DFT results

## RhBr<sub>3</sub> (#12)
HSE06 results
calculated least direct gap: 2.64 eV

## Y<sub>2</sub>O<sub>4</sub> (#164)
HSE06 results
calculated least direct gap: 5.11 eV

## ZnNaPO<sub>4</sub> (#82)
PBEsol results
calculated least direct gap: 4.46 eV

## NaNbN2 (P63/mmc)
HSE06 results
calculated least direct gap: 2.26 eV

## delafossite InAgO<sub>2</sub> (#166)
HSE06 results
calculated least direct gap: 2.56 eV
expt.: smallest direct gap = 3.0 eV (3-layer polytype, powder, diffuse reflectance)

## GaBS<sub>2</sub> (#156)
rev-vdW-DF2 results
calculated least direct gap: 1.78 eV

## K2NaAs (Cmcm)
HSE06 results
calculated least direct gap: 0.68 eV
density: 2.13 g/cm³
energy above competing phases: 47 meV/atom

## AuCsSe (#63)
HSE06 results
calculated least direct gap: 2.84 eV